formula; space group; case; experimental value; functional; result
Ni4Nb; I4/m; -; -; DFT-PBEsol; volume 11.6 Å³ per atom
Mg4Ba4AsP3O2; Amm2; -4.5% biaxial strain in the (010) plane; -; HSEsol; computed smallest direct gap 0.542 eV
Pb3MgS4; R-3m; -; -; DFT-r2SCAN; volume 24.3 Å³ per atom
CuTbAs2; P4/nmm; +1.5% biaxial strain in the (001) plane; -; SevenNet-l3i5 (machine-learned potential); "E_strain 3.505 meV per atom; mean in-plane stress σ∥ (positive = tensile) 1.929 GPa"
Pt2Mg2Si3; C2/m; on the lattice of Mg2Ni2Si3; -; mBEEF; computed electronic band gap 0.00 eV
GaFeMnW; P4222; at 15 GPa; -; r2SCAN-L; DOS within ~0.4 eV of EF 0.466 states/eV per atom
Cd2Zn4Mo; I4/mmm; -; -; MACE-MPA-0 (machine-learned potential); ΔEf 0.09 eV atom⁻¹
TlWCl6; F-43m; -; -; DFT (LDA); ΔEf -1.09 eV atom⁻¹
K2Ga3; I4/mmm; -; a = 6.138, c = 14.815 Å (X-ray diffraction); DFT-r2SCAN; "mass per unit volume 3.493 g cm⁻³; average nearest-neighbour interatomic distance 2.881 angstrom; cell parameter a 6.100 angstrom; lattice parameter c 14.68 angstrom; mean distance between the Ga site and its first-shell neighbors 2.635 angstrom"
vanadium(IV) telluride; P63mc; +0.75% biaxial strain in the (0001) plane; -; DFT-HSE06; largest on-site spin moment 1.802 Bohr magnetons
TaSnTiSe6; P3m1; -; -; optB88-vdW; DOS within ~0.2 eV of EF 0.341 states/eV per atom
Sn3RuY3Ge2; P-62m; -1.5% uniaxial strain along [1-100]; -; PET-OMat-S (machine-learned potential); volume 22.7 Å³ per atom
NbHfBa2O6; Fm-3m; +3% biaxial strain in the (111) plane; -; TASK; DOS within ~0.2 eV of EF 0.274 states/eV per atom
GaHf4O8; F-43m; -1.5% biaxial strain in the (001) plane; -; r2SCAN+SOC; volume 14.8 Å³ per atom
W3Se4; R-3; -; -; DFT-r2SCAN; ΔEf -0.38 eV atom⁻¹
carbon ditelluride; Pbcn; +2.4% biaxial strain in the (001) plane; -; PET-OMAD-S+D3(BJ) (machine-learned potential); mean in-plane stress σ∥ (positive = tensile) 0.636 GPa